| Compound | Space group | Case | Method | Remark | Result | lab value |
|---|---|---|---|---|---|---|
| ordered WS$_{0.75}$Se$_{1.25}$ | Cm | ε = +3% along [010], all other strain components zero | GFN1-xTB (tight binding) | - | calculated minimum direct band gap 1.690 eV | - |
| MgSnP$_2$ | Ima2 | - | PBE | - | mass density 3.860 g/cm³; avg. NN distance r$_{NN}$ 2.621 Å; unit-cell parameter a 5.247 Å; b 8.627 Å; length of lattice vector c 7.792 Å; average distance from the P site to the atoms in its nearest-neighbour shell 2.998 Å | - |
| CoSe | P63/mmc | at 1.5 GPa | PBE | - | N(E) within ~0.2 eV of E$_F$ 0.990 states/eV per atom; Fermi velocity averaged over the Fermi surface 3.399 10⁵ m/s | - |
| monoclinic zirconia | P2$_1$/c | -1.5% (010) biaxial strain | PBE | doubtful | hole eff. mass (directional harmonic avg.) 3.528 m₀ | - |
| WMoS6 | Pmma | - | PBEsol | doubtful: it relaxed to a cell whose proportions differ from the given one's by over 8% | N(E) within ~0.4 eV of E$_F$ 0.297 states/eV per atom | - |
| α-SnO | P4/nmm | +0.8% uniaxial strain along [001] | PBE+D3(BJ) | - | mean lateral strain ε$_{lat}$ -0.059 % | - |
| VHf$_7$Si$_8$ | Pmmm | - | PBEsol | - | N(E) within ~0.4 eV of E$_F$ 0.555 states/eV per atom | - |
| ordered Mg$_{0.5}$Zn$_{0.5}$O | P3m1 | - | WC | - | calculated minimum direct band gap 1.713 eV | Mg0.5Zn0.5O (alloy, P63mc): band gap 4.5 eV (film) |
| Co$_3$PdB$_2$ | Fmm2 | +3% [001] uniaxial strain | LDA | - | N(E) within ~0.2 eV of E$_F$ 1.212 states/eV per atom; spin polarization near E$_F$ -50.05 %; maximum local spin moment 0.807 Bohr magnetons | - |
| Pb2SSe | R-3m | at 0.5 GPa | MACE-MPA-0 (machine-learned potential) | - | atomic volume 28.4 Å^3/atom | - |
| ordered NiGe$_{0.5}$Si$_{0.5}$ | Pmn2$_1$ | - | WC | - | N(E) within ~0.2 eV of E$_F$ 0.279 states/eV per atom | - |
| Hf$_{10}$CrSb$_5$ | I422 | - | PBE | - | ΔE$_f$ -0.41 eV atom⁻¹ | - |
| ordered GaP$_{0.8}$As$_{0.2}$ | I$\bar{4}$ | - | r2SCAN | - | K$_0$ 85 GPa | - |
| BeZnO$_2$ | C2/m | - | PBEsol | - | avg. NN distance at the Be site (6 neighbors) 1.917 Å | - |
| copper aluminum ditelluride | P3m1 | at p = 6 GPa | LDA+U | - | atomic volume 24.7 Å^3/atom | - |
| Nb$_5$MoC$_3$N$_3$ | P3m1 | +1.5% (0001) biaxial strain | PBEsol | - | N(E) within ~0.4 eV of E$_F$ 0.459 states/eV per atom | - |
| ScNi$_6$Al$_6$ | Immm | - | PBE | - | net magnetization 0.00 μ_B/atom | - |
| WTi$_4$C$_5$ | R$\bar{3}$m | - | LAK | - | atomic volume 10.4 Å^3/atom | - |
| HfTi3O8 | C222 | +2.4% uniaxial strain along [010], other dimensions held | LDA | doubtful | hole eff. mass (directional harmonic avg.) 2.766 m₀ | - |
| Al$_2$AsBi | P3m1 | - | PBE | doubtful | Hill shear modulus 25.13 GPa; Hill Young's modulus E$_H$ 64.50 GPa; C$_{11}$ 83.70 GPa; C$_{12}$ 39.54 GPa; C$_{13}$ 23.33 GPa; C$_{33}$ 106.6 GPa | - |
| Al2PBr | - | sheet | PBEsol | - | EA 4.35 eV | - |
| tetragonal hafnium oxide | - | +1.5% (001) biaxial strain | PBE | - | mean clamped-ion dielectric constant 5.046 | unstrained HfO2 (phase not stated): electronic permittivity 4 (refractive index squared) |
| Sn$_2$TiS$_6$ | - | freestanding sheet | r2SCAN | - | EA 6.26 eV | - |
| iridium | - | - | r2SCAN | - | C$_{44}$ 276.8 GPa; ν$_H$ 0.241; longitudinal sound velocity v$_l$ (polycrystalline) 5.586 km s⁻¹; aggregate shear-wave velocity V$_S$ 3.264 km s⁻¹; Θ$_D$ (elastic) 444.1 K | C44 270 GPa (0 K), Poisson's ratio 0.26 (fcc, 298 K, annealed), longitudinal speed of sound 5285 m/s (polycrystal, 293 K), transverse speed of sound 3050 m/s (fcc), Debye temperature 420 K (cubic) |